BLYP predicts that the hafnium orthosilicate(010) surface (No. 65) (thickness t = 9.8 Å) has a calculated energy gap of 1.08 eV. In experiments on bulk HfSiO4 (amorphous), the band gap is 6.0 eV.
r2SCAN meta-GGA gives a sheet of WSSe (P-3m1) (1 layer) a calculated energy gap of 1.94 eV. When WSSe (P3m1) is measured, the optical gap is 1.9 eV (film, 1 layer, 0 K, photoluminescence).
DFT (PBE) predicts that NbMoSe$_4$ (No. 8) has a calculated energy gap of 0.00 eV.
DFT (PBE) predicts that a (110) film of MgAu (about 9 Å thick, with Y for the outermost Mg) has a calculated energy gap of 0.00 eV.
DFT (PBE) predicts that the WCoSi(100) surface (No. 62) (thickness t = 12.0 Å) has a calculated energy gap of 0.00 eV.
PBE0@PBE gives the (110) surface of BN (F-43m) (7.7 Å film) a calculated energy gap of 4.62 eV. In experiments on bulk BN (zinc blende, F-43m), the band gap is 6.2 eV (soft x-ray emission spectroscopy).
HSE06 hybrid DFT gives YAl$_2$InN$_4$ (No. 65) a calculated energy gap of 1.90 eV.
HSE06 hybrid DFT gives a sheet of InSb2Se4Br a calculated energy gap of 1.72 eV.